Computed values

Q: What does DFT (PBEsol) give for orthorhombic Sn4O7Te [Pmm2, No. 25]?
A: The cell volume per atom is 15.2 Å³/atom.

Task: estimate the DFT (PBE) result for ZrTiN2 [P4/mmm] (-0.5% uniaxial strain along [001]).
Answer: cell volume per atom 10.9 Å³/atom

Task: estimate the optB88-vdW result for simple cubic Sn.
Answer: cell volume per atom 30.2 Å³/atom
Measurements on Sn (I41/amd) find a volume of 27.05 Å³/atom (diffraction).

Q: What does DFT (r2SCAN) give for orthorhombic VTaSi2 [Pmmm, No. 47]?
A: The cell volume per atom is 14.2 Å³/atom.

Task: estimate the PET-OMat-S (machine-learned potential) result for monoclinic InGaTeSe [P2/m, No. 10] (under 2 GPa pressure).
Answer: cell volume per atom 25.4 Å³/atom

Q: What does DFT (r2SCAN) give for B2 TiRu [Pm-3m] (-0.8% biaxial strain in the (001) plane)?
A: The cell volume per atom is 14.3 Å³/atom.
As measured, unstrained TiRu (Pm-3m) has a volume of 14.47 Å³/atom (diffraction).

Q: What does DFT (PBE) give for monoclinic HfTi3VN5 [Cm, No. 8] (ε_biax = -1% in the (100) plane)?
A: The cell volume per atom is 9.8 Å³/atom.

Q: What does MACE-MPA-0 (machine-learned potential) give for tetragonal TaSbSe5 [I4mm, No. 107]?
A: The cell volume per atom is 47.3 Å³/atom.

Q: What does DFT-LDA give for hexagonal MoAsBr [P-6m2, No. 187]?
A: The cell volume per atom is 18.7 Å³/atom.

Task: estimate the PET-MAD-S 1.6 (machine-learned potential) result for orthorhombic Hf3ZrO8 [Pmm2, No. 25] (ε_biax = -1.6% in the (100) plane).
Answer: cell volume per atom 10.9 Å³/atom

Task: estimate the DFT (PBEsol) result for monoclinic Ga3AlAs4 [Pm, No. 6] (ε_biax = -2% in the (001) plane).
Answer: cell volume per atom 22.3 Å³/atom

Task: estimate the DFT (PBEsol) result for Mo3AlC2 MAX phase (ε_biax = +2.4% in the (0001) plane).
Answer: cell volume per atom 12.6 Å³/atom

Task: estimate the LAK result for trigonal PbCdSe2 [P3m1, No. 156] (under 2 GPa pressure).
Answer: cell volume per atom 33.8 Å³/atom

Q: What does DFT (PBE) give for tetragonal Fe [I4/mmm, No. 139] (ε_biax = -3.6% in the (110) plane)?
A: The cell volume per atom is 10.4 Å³/atom.
In the lab, unstrained Fe (Im-3m) shows a volume of 11.78 Å³/atom (298 K, diffraction).

Q: What does DFT (PBEsol) give for monoclinic MnGaSe2Cl [P2/m, No. 10] (remark: not the ground state)?
A: The cell volume per atom is 22.1 Å³/atom.

Q: What does DFT (PBE) give for hexagonal La2Ru6SiGe3 [P-6m2, No. 187]?
A: The cell volume per atom is 17.7 Å³/atom.

Q: What does DFT (PBEsol) give for B20 CoSi [P213] (-4.5% biaxial strain in the (001) plane)?
A: The cell volume per atom is 10.0 Å³/atom.

Q: What does MACE-MPA-0 (machine-learned potential) give for tetragonal LaScAl2O6 [P4/mmm, No. 123]?
A: The cell volume per atom is 10.4 Å³/atom.

Q: What does AM05 give for Ge3SSeTe [P3m1]?
A: The cell volume per atom is 22.5 Å³/atom.

Task: estimate the MACE-MPA-0 (machine-learned potential) result for orthorhombic ZnNi2O4 [Imma, No. 74] (remark: doubtful).
Answer: cell volume per atom 10.2 Å³/atom

Q: What does DFT (PBE) give for tetragonal Al4P3As [P-4m2, No. 115]?
A: The cell volume per atom is 21.5 Å³/atom.

Task: estimate the r2SCAN+rVV10 result for hexagonal Ga2SeS [P-6m2, No. 187] (ε_biax = -3.6% in the (0001) plane).
Answer: cell volume per atom 21.8 Å³/atom

Q: What does MACE-MPA-0 (machine-learned potential) give for cubic ScGe2TaO6 [Fm-3m, No. 225] (under 1.5 GPa pressure)?
A: The cell volume per atom is 13.1 Å³/atom.

Q: What does SevenNet-l3i5 (machine-learned potential) give for cubic LaHo3N4 [Pm-3m, No. 221]?
A: The cell volume per atom is 15.6 Å³/atom.